Computed values

Formula, Symmetry, System, Method, Remark, Theoretical E_g^dir [eV], lab value
Cd2Zn2S3Se, P3m1, -, B3LYP, -, 2.185, -
GaAl6PAs6, #44, +1.5% [010]/[100] shear strain, PBE, -, 1.397, -
GeSb2S2Te2, -, "2D sheet, both in-plane lattice constants changed by +1.6%", r2SCAN, -, 0.979, -
TiO2, #62, -, HSE03, -, 4.707, "TiO2 (anatase, I41/amd): smallest direct gap = 3.98 eV (experiment quoted from earlier work)"
Mo2STe3, #44, (010) in-plane biaxial strain of -1%, r2SCAN+rVV10, -, 0.837, -
Li4TiCO6, #5, (001) in-plane biaxial strain of -1%, PBEsol, -, 4.295, -
YIn4N5, I4/m, "+1.5% biaxial strain in the (001) plane, other dimensions held", LDA, -, 0.490, -
Na3LiS4, P-3m1, +2.4% biaxial strain in the (0001) plane, GW (G₀W₀@PBE), -, 3.053, -
BP, #216, constrained to the BAs lattice, PBE0, -, 4.845, "BP (F-43m): smallest direct gap = 4.25 eV (film, photo- and electroreflectance)"
Cs2RbTaO8, I-42m, +3% biaxial strain in the (001) plane, PW91, -, 3.743, -
defect chalcopyrite HgGa2Se4, #82, (110) in-plane biaxial strain of -1%, HSE06@PBE, -, 1.752, "unstrained HgGa2Se4 (thiogallate, I-4): smallest direct gap = 1.95 eV (300 K, optical)"
LaLuF6, #10, "[010] axis strained by +2.4%, remaining dimensions unchanged", HSE06@PBE, doubtful: the result may have an error that comes from the set-up or the analysis, 10.97, -
antifluorite Na2S, -, (001) in-plane biaxial strain of -0.5%, GW (G₀W₀@PBE), -, 4.196, -
β-Si3N4, P63/m, -2.4% biaxial strain in the (0001) plane, r2SCAN, -, 4.915, "unstrained Si3N4 (cubic spinel, Fd-3m): band gap = 4.8 eV (powder, soft X-ray absorption and emission spectroscopy)"
B3 ZnO, -, "under biaxial strain of -1.5% in the (111) plane, other dimensions fixed", LDA+U, -, 1.556, "unstrained ZnO (zinc blende, F-43m): band gap = 3.27 eV"
HfSSe, R3m, -, PBE+D3(BJ), doubtful: the gap is so narrow that the bands may be crossed or inverted, 0.962, -